Simulation summary

1. Zr4O2SbS (P-6m2), [0001], [1-100] shear strain component = +0.75%: GGA-PBEsol density of states within about 0.2 eV of the Fermi level 0.488 states/eV per atom, energy relative to the unstrained cell 0.231 meV/atom, shear stress 0.646 GPa
2. CuLa4O7 (C2/m), 5 GPa: r²SCAN theoretical band gap 0.00 eV
3. Mo3Cr4 (C2/m), ε_biax = +2.25% in the (001) plane: r²SCAN longest distance from Mo to its first shell of neighbours 3.060 Å, strain normal to the (001) plane -1.800 %
4. TiHfSiGe (P21/m), ε_biax = +1.6% in the (001) plane: GGA-PBEsol density of states within about 0.2 eV of the Fermi level 0.373 states/eV per atom, energy relative to the unstrained cell 6.248 meV/atom, mean in-plane stress, positive in tension 3.855 GPa
5. Bi3Sr4Li4Sb (I4mm), uniaxial [100] strain of +0.75%: r²SCAN hole mass (harmonic mean over directions) 0.236 m_e, energy relative to the unstrained cell 0.303 meV/atom, uniaxial stress, positive in tension 0.440 GPa
6. B-Ta2O5 (C2/c): r²SCAN lattice constant a 12.85 Å, lattice constant b 4.873 Å, lattice constant c 5.542 Å, density 8.713 g/cm³, mean distance to the nearest neighbour 1.896 Å, β of the conventional cell 103.8 ° [lab value: a = 12.785, b = 4.854, c = 5.528 Å (X-ray powder diffraction, on the paper's own axes); Ta2O5 (phase not stated): density 8.24 g/cm³]
7. As2SeTe2 (R-3m): r2SCAN+rVV10 energy of formation -0.05 eV per atom
8. Sn2MgCl6 (C2/m): r²SCAN mean electronic relative permittivity 3.740, long-wavelength refractive index (mean over directions) 1.934
9. Nb5Se4 (I4/m), ε_biax = +2% in the (110) plane: GGA-PBEsol density of states within about 0.2 eV of the Fermi level 0.556 states/eV per atom, energy relative to the unstrained cell 10.20 meV/atom, mean in-plane stress, positive in tension 4.310 GPa
10. Ni2ZrTi (C2/m): r²SCAN theoretical band gap 0.00 eV
11. In2LiAgTe4 (Aem2): PET-OMat-S+D3(BJ) (machine-learned potential) volume 32.8 Å³ per atom
12. Y4AsP2Se (P2/m): GGA-PBEsol energy of formation -1.78 eV per atom
13. VAlO4 (I41/amd), using the ScVO4 cell parameters: vdW-DF-C09 theoretical band gap 2.56 eV
14. SnTlSbBr6 (P312): r²SCAN theoretical band gap 2.29 eV
15. WNbB2 (Amm2): LDA (remark: doubtful) mean Fermi velocity 5.871 10⁵ m/s
16. Al5Ni3PtCo (P4mm), P4mm site ordering, fraction of unlike pairs = 18%: r²SCAN density of states within about 0.4 eV of the Fermi level 0.441 states/eV per atom
17. Ru5Nb2 (R-3m), using the Mo2Ru5 cell parameters: HSE density of states within about 0.2 eV of the Fermi level 0.967 states/eV per atom
18. SnMgS2 (Pmm2): HSE theoretical band gap 0.39 eV
19. V2ZnO6 (Amm2): GGA-PBEsol lowest optical phonon at the zone centre (negative if imaginary) 45.59 cm⁻¹, mean electronic relative permittivity 4.138, long-wavelength refractive index (mean over directions) 2.034
20. C10H2F2O2S2 (C2/c): r2SCAN+rVV10 hole mass (harmonic mean over directions) 4.556 m_e
21. Nb9Zr (P4/mmm): BEEF-vdW density of states within about 0.2 eV of the Fermi level 1.606 states/eV per atom
22. Al2B5N4Sb3 (R3m): PET-MAD-S 1.6 (machine-learned potential) (remark: doubtful: it includes the strain energy of another functional's geometry) energy of formation 0.16 eV per atom
23. CrIn2TeO8 (Cmmm): GGA-PBEsol energy of formation -1.51 eV per atom
24. Ir2FeV (Pmmm): AM05 energy of formation -0.31 eV per atom